ZrTaN (zirconium tantalum nitride) in P4/nmm, tetragonal, neutral V_{N} center / r²SCAN with the RPA's correction / energy of a vacancy of N with the RPA's correction 3.56 eV
HgPdP2O7 in C2/c / r2SCAN meta-GGA / net moment 0.00 μB/atom
Mg3NiGa3 intermetallic in C2/m, monoclinic, (20-1) surface plane / RPBE (remark: on (20−1), next to Ni) / barrier to splitting gaseous H2 in RPBE 0.61 eV / transition-state energy for splitting H2 in RPBE 0.61 eV / energy of H2's fragments side by side in RPBE 0.32 eV
Sr2PbO4 in Pbam / HSE06 with spin-orbit coupling where it matters, at 300 K / density-of-states mass of the electrons in HSE06 0.40 mₑ
alpha-MnMoO4-type VCrO4 in C2/m, monoclinic / r²SCAN+U+rVV10 / density 3.96 g/cm³ / energy above competing phases 15 meV/atom
Sr3TiVO7 (strontium titanium vanadium oxide) in I4mm, tetragonal / r²SCAN+U (remark: the magnetic order is undecided) / largest atomic moment 0.76 μB / magnetisation 0.00 T
triclinic V2CoO6 / r²SCAN+U (remark: the magnetic order is undecided) / net moment 0.33 μB/atom; vs lab value: saturation moment per atom = 0.3222 μB (powder, in a saturating field, 2 K, magnetisation isotherm)
Cd3ZnTe4 (cadmium zinc telluride) in I-42m, tetragonal, Cu_{Zn} center / r²SCAN+rVV10, against HSE06's band edges / defect's acceptor level, above the valence-band top 0.51 eV / defect's deepest level, from the nearer band edge 0.51 eV
Ta2NbC2 (tantalum niobium carbide) in R-3m, rhombohedral, (01-15) surface plane / RPBE / adsorption energy of H by RPBE -1.018 eV
CuIn2AsS2 in I-4m2, interstitial Zn / a hydrogen-like model (on r²SCAN's band mass) (remark: a hydrogen-like estimate) / defect's donor level, below the conduction-band bottom 0.01 eV / defect's deepest level, from the nearer band edge 0.03 eV
ZrFeSi (zirconium iron silicide) in Pnma, orthorhombic, double counting: fixed, kelvin: 600 / r²SCAN+DMFT at 600 K with a fixed double counting / magnetic ions' share of the states at the poorer edge of the gap by DMFT, taken as 0 if there is no gap or a wide band sets it 0.00 %
Sm3AgN (samarium silver nitride) in Pm-3m, cubic / r2SCAN meta-GGA / density 8.07 g/cm³ / states at Fermi level 1.19 per eV per atom
rock-salt SrO in Fm-3m, cubic / vdW-DF-cx / energy of formation -2.90 eV/atom; vs lab value: formation enthalpy = -141.2 kcal/mol, or -3.062 eV/atom (heat of oxidation per mole of metal)
Ga3VN20O56 in C2, monoclinic / r²SCAN+rVV10 / energy of formation -0.48 eV/atom
ilmenite NaBiO3 in R-3 / HSE06 hybrid DFT / calculated band gap 2.65 eV; vs lab value: band gap = 2.62 eV
CsNaSe in P4/nmm / r²SCAN+rVV10 / bulk modulus 22 GPa